DFT results

| formula | space group | system | method | remark | result | expt. |
|---|---|---|---|---|---|---|
| Pt3Sb | I4/mmm | - | rSCAN | - | density of states within about 0.4 eV of the Fermi energy 0.269 states/eV per atom | - |
| hcp hafnium | P63/mmc | - | RPBE | - | average volume per atom 23 Å³/atom | volume 22.38 Å³/atom (diffraction) |
| bcc vanadium | - | - | LDA | - | density of states within about 0.4 eV of the Fermi energy 1.531 states/eV per atom; polarization-averaged intraband plasma energy 8.775 eV; product of resistivity and electron mean free path, averaged over directions 3.233 10⁻¹⁶ Ω m² | plasma energy 4.92 eV (from infrared Drude fit, optical) |
| CoCuAs2P2 | P-1 | SL with (m, n) = (2, 2) | PBE | - | average volume per atom 16 Å³/atom | - |
| FeCoPtNi | Pmmm | - | LDA | - | density of states within about 0.4 eV of the Fermi energy 0.942 states/eV per atom; spin polarization near the Fermi level -41.88 %; largest on-site spin moment 2.801 μB | - |
| PdNiZn2 | Pmmm | - | r2SCAN | - | average volume per atom 13 Å³/atom | - |
| Li4In2SbAs | P4/mmm | SL with (m, n) = (1, 1) | PET-OMAD-S (machine-learned potential) | doubtful: it relaxed to a cell whose proportions differ from the given one's by over 8% | elastic stiffness constant C44 25.68 GPa | - |
| InGaPAs | Pmm2 | SL with (m, n) = (3, 3) | r2SCAN | - | effective mass of electrons 0.06 m₀ | - |
| TiSiGe2 | P-4m2 | SL with (m, n) = (3, 3) | PBE | - | average volume per atom 23 Å³/atom | - |
| HfZrW2N4 | P-6m2 | SL with (m, n) = (2, 2) | PBEsol | - | calculated density 13.24 g/cc; mean nearest-neighbour (NN) spacing 2.192 Å; unit-cell edge length a 2.925 Å; unit-cell edge length c 23.47 Å; average bond length from Hf to its 6 closest atoms 2.313 Å; average bond length from Zr to its 6 closest atoms 2.353 Å | - |
| ordered In0.5Al0.5P | Pmc21 | - | PBEsol | - | effective mass of electrons 0.30 m₀ | - |
| ordered Cs0.5Rb0.5O | Pmmm | SL with (m, n) = (2, 2) | PBEsol | - | average volume per atom 24 Å³/atom | - |
| cadmium chloride | - | nanosheet, bilayer, one layer rotated by 180°, Cl over deeper-lying Cl | PBE+D3 | - | conduction band minimum below the vacuum level 4.3 eV | - |
| NiPdAgSn | P4/mmm | SL with (m, n) = (2, 2) | SevenNet-l3i5 (machine-learned potential) | doubtful: it relaxed to a cell whose proportions differ from the given one's by over 8% | bulk modulus K 130 GPa | - |
| BN | - | sheet, two layers, turned 180°, N over a hollow | PBE+D2 | - | ionisation energy 5.9 eV | - |
| 2H delafossite copper gallium oxide | - | - | optB88-vdW | doubtful | direction-averaged hole mass mh (harmonic mean) 3.572 m₀ | - |
| HfSTe | - | nanosheet, bilayer, parallel stacking, S above a hollow site | LDA | - | density of states within about 0.2 eV of the Fermi energy 0.370 states/eV per atom | - |
| ordered Mg0.5Zn0.5S | P3m1 | - | LDA | - | effective mass of electrons 0.18 m₀ | - |
| Ba2Bi | I4/mmm | - | PBEsol | - | density of states within about 0.4 eV of the Fermi energy 0.725 states/eV per atom | - |
| Y2Te2Se | - | nanosheet, 2L, parallel, top-layer Te over bottom-layer Y | PBE+D3(BJ) | - | conduction band minimum below the vacuum level 5.0 eV | - |
| tin disulfide | - | nanosheet, untwisted bilayer, S over a subsurface S site of the other layer | PET-OMAD-S+D3(BJ) (machine-learned potential) | - | bilayer binding energy 0.466 J/m2 | - |
| WSe2 | - | sheet, two layers, turned 180°, Se over a hollow | HSE06@PBE | - | calculated band gap 1.9 eV | - |
| Cs2SnGeI4Br2 | Pmmm | SL with (m, n) = (1, 1) | PBEsol | - | average bond length from Sn to its 6 closest atoms 3.041 Å | - |
| titanium diselenide | - | nanosheet, two monolayers in the same orientation, selenium above selenium | PBE+D3(BJ) | - | work function Φ 5.3 eV | - |
| TaNbTiCN2 | P1 | 2 + 2 superlattice | r2SCAN | - | calculated density 8.834 g/cc; mean nearest-neighbour (NN) spacing 2.087 Å; unit-cell edge length a 5.103 Å; b lattice parameter 5.254 Å; unit-cell edge length c 5.800 Å; average bond length from Ta to its 3 closest atoms 2.100 Å | - |
| Bi2Te2Se | - | nanosheet, two monolayers in the same orientation, tellurium above tellurium | PBE+D3(BJ) | - | conduction band minimum below the vacuum level 4.5 eV | - |
| ordered RhSi0.5Ge0.5 | Pmc21 | SL with (m, n) = (1, 1) | PBEsol | - | average volume per atom 14 Å³/atom | - |
| BaSrTi2O6 | P4/mmm | 1 + 1 superlattice | SevenNet-l3i5 (machine-learned potential) | - | average volume per atom 13 Å³/atom | - |
| ordered InP0.5Sb0.5 | P-4m2 | - | PET-MAD-S 1.6 (machine-learned potential) | - | elastic stiffness constant C44 32.03 GPa; Γ-point frequency of the computational cell's topmost phonon branch 279.4 cm-1; Poisson's ratio from the Hill-averaged bulk and shear moduli 0.299; Vickers hardness predicted by an empirical model 3.683 GPa; aggregate compressional wave velocity VP 4.012 km s⁻¹; polycrystalline shear wave velocity 2.149 km s⁻¹ | - |
| Al2VSbO8 | P3m1 | SL with (m, n) = (2, 2) | PET-OMat-S (machine-learned potential) | - | average volume per atom 23 Å³/atom | - |
| zirconium ditelluride | - | nanosheet, bilayer, one layer rotated by 180°, Te over deeper-lying Te | PBE+D3(BJ) | - | density of states within about 0.2 eV of the Fermi energy 0.339 states/eV per atom; bilayer binding energy 0.474 J/m2 | - |
| ScGe2SbS5 | - | nanosheet, two monolayers in the same orientation, sulfur above sulfur | r²SCAN+SOC | doubtful | work function Φ 6.5 eV | - |